DFT results

crystal  space group  system  theory  atomic volume [Å3/atom]  expt.
trigonal In₂Zn₂Se₅  #164  no spin  r2SCAN+rVV10  25.5  -
BaMg3Ga2Ge2O10Cl2  P-1  -  HSE06  14.0  -
Mg3(AsO4)2  Cmce  -  HSE06  10.8  -
rhombohedral WLa₆O₁₂  #148  -  r2SCAN  16.0  -
orthorhombic DyLiOF₂  #63  -  r2SCAN  11.6  -
cubic Mn₂Gd₂O₇  #227  -  r2SCAN  11.3  -
SrReO4  Cmcm  -  r2SCAN  13.7  -
orthorhombic FeB₂ (iron diboride)  #62  -  r2SCAN  7.3  FeB2 (P6/mmm): volume = 8.12 Å³/atom (diffraction)
trigonal AlSi₁₀C₁₂P  #143  -  r2SCAN  10.4  -
monoclinic YLuCs₂Si₂S₈  #5  -  r2SCAN  28.6  -
hexagonal WZn₃N₄  #186  -  HSE06  12.3  -
monoclinic MoNbAs₂S₄  #14  -  PBEsol  18.7  -